Computed values

## h-yttrium indium oxide, gold substituting for indium, 1 in 6
optB88-vdW results
remark: doubtful: it includes the strain energy of another functional's geometry
substitution energy: 4.40 eV

## GdCrO$_4$ (gadolinium chromate(V)) [No. 141]
HSE12s results
largest spin moment on one atom: 6.968 μB
experiment: ordered moment 6.8 μB (for Gd, 2 K, neutron powder diffraction)

## BaCaAsF [P4/nmm]
SevenNet-l3i5+D3(BJ) (machine-learned potential) results
formation energy: -2.16 eV per atom

## (101) NbSiSb surface [No. 129], 6.6 Å film
DFT (PBEsol) results
work function: 4.73 eV

## Ag$_4$Cu$_3$ [No. 107]
HSE06 hybrid DFT results
density of states within about 0.4 eV of the Fermi level: 0.233 states/eV per atom

## Nb$_2$PdSi$_2$ [No. 127]
HISS results
calculated band gap: 0.00 eV

## (110) Mn$_5$Fe$_2$Ni$_3$ surface [No. 123], 8.0 Å film
r2SCAN meta-GGA results
density of states within about 0.2 eV of the Fermi level: 0.387 states/eV per atom
spin polarisation near the Fermi level: -18.48 %
largest spin moment on one atom: 3.888 μB

## Ba2Pt4Ga3Sb [C222], neutral Sb-on-Pt antisite (site 1 of 3), 30-atom cell
r2SCAN meta-GGA results
mean outward shift of the defect site's first shell of neighbours: 0.179 Å
largest shift of a host atom: 0.181 Å

## Cu2ZnSnS4 [I-42m], Ag substituting for Zn, 1 in 4
PET-MAD-S 1.6 (machine-learned potential) results
substitution energy: 1.59 eV

## LaBiO$_3$ [No. 148]
r2SCAN meta-GGA results
formation energy: -2.51 eV per atom

## (010) SrTlO$_2$Br surface [No. 11], 4.4 Å film
HSE06 hybrid DFT results
mean distance to the nearest neighbour: 2.267 Å
distance between the film's outermost nuclei: 3.097 Å
shortest distance between two atoms: 1.965 Å

## (100) FePt$_4$Ni$_3$ surface [No. 139], 7.6 Å film
PET-OMat-S (machine-learned potential) results
surface energy: 2.12 J/m²

## ordered Mg$_{0.875}$Zn$_{0.125}$ [No. 156]
DFT (PBEsol) results
density of states within about 0.4 eV of the Fermi level: 0.362 states/eV per atom

## Ti2Si [P-62m], (10-10) surface, 17.7 Å film
HSE06 hybrid DFT results
remark: doubtful: it includes the strain energy of another functional's geometry
surface energy: 2.58 J/m²

## TaPd$_9$Zn$_2$ [No. 123], neutral palladium vacancy defect (site 1 of 4), 48-atom cell
r2SCAN meta-GGA results
density of states within about 0.4 eV of the Fermi level: 0.669 states/eV per atom

## BiSbGa$_2$O$_6$ [No. 8]
r2SCAN meta-GGA results
hole mass (harmonic mean over directions): 1.212 m_e

## YIn6 [P4/nbm]
r2SCAN meta-GGA results
density of states within about 0.4 eV of the Fermi level: 0.250 states/eV per atom

## Au$_2$Sb [No. 194], tin substituting for antimony, 1 in 8
DFT (PBEsol) results
substitution energy: -0.40 eV

## Mg$_4$AlNbO$_8$ [No. 216], neutral aluminum vacancy defect, 56-atom cell, from the pure elements
MACE-MPA-0 (machine-learned potential) results
formation energy: 12.44 eV

## (010) RhSnTe surface [No. 14], 9.9 Å film
r2SCAN meta-GGA results
work function: 4.77 eV

## Pd$_2$AuSn [No. 123], cadmium substituting for tin, 1 in 8
r2SCAN meta-GGA results
substitution energy: -0.57 eV

## CsYIn2Cl6 [R3], neutral Y-on-In antisite (site 2 of 2), 30-atom cell
HSE06 hybrid DFT results
calculated widest gap near the Fermi level: 2.502 eV
calculated gap between filled and empty levels: 0.864 eV
net spin moment of the cell: 2 μB
largest spin moment on one atom: 0.583 μB

## (11$\bar{2}$0) BaGaGeH surface [No. 156], 8.6 Å film
HSE06 hybrid DFT results
calculated band gap: 0.97 eV

## LaSc$_2$Ga$_2$ [No. 139]
r2SCAN meta-GGA results
density of states within about 0.4 eV of the Fermi level: 0.881 states/eV per atom

## anti-bixbyite magnesium nitride, palladium substituting for magnesium, 1 in 24
rev-vdW-DF2 results
remark: doubtful
calculated widest gap near the Fermi level: 0.572 eV
experiment: undoped Mg3N2 (Ia-3): band gap 2.8 eV

## BaCuGa$_3$ [No. 107]
DFT (PBEsol) results
density of states within about 0.4 eV of the Fermi level: 0.443 states/eV per atom

## ordered MoS$_{0.5}$Se$_{1.5}$ [No. 25]
GW (G0W0@r2SCAN) results
calculated widest gap near the Fermi level: 1.214 eV
calculated gap between filled and empty levels: 1.214 eV

## TiPt$_3$Se$_8$ [No. 164], neutral selenium vacancy defect (site 2 of 4), 36-atom cell, from the pure elements
r2SCAN meta-GGA results
remark: doubtful: it includes the strain energy of another functional's geometry
formation energy: 1.72 eV

## (10$\bar{1}$1) Pt$_4$Cu surface [No. 166], 9.4 Å film
MEAM (force field) results
surface energy: 2.00 J/m²

## Ba$_3$Pt$_7$Cu$_2$ [No. 166], neutral platinum vacancy defect (7-fold site), 36-atom cell
r2SCAN+SOC results
density of states within about 0.4 eV of the Fermi level: 0.422 states/eV per atom

## MgGa$_5$AlN$_2$P$_5$ [No. 1], middle pair
DFT (PBEsol) results
calculated gap between filled and empty levels: 0.000 eV

## SnC$_2$O$_4$ (tin(II) oxalate) [No. 15]
r2SCAN+rVV10 results
lattice constant a: 10.26 Å
lattice constant b: 5.427 Å
experiment: a = 10.35, b = 5.49, c = 8.21 Å (powder X-ray diffraction, on the paper's own axes)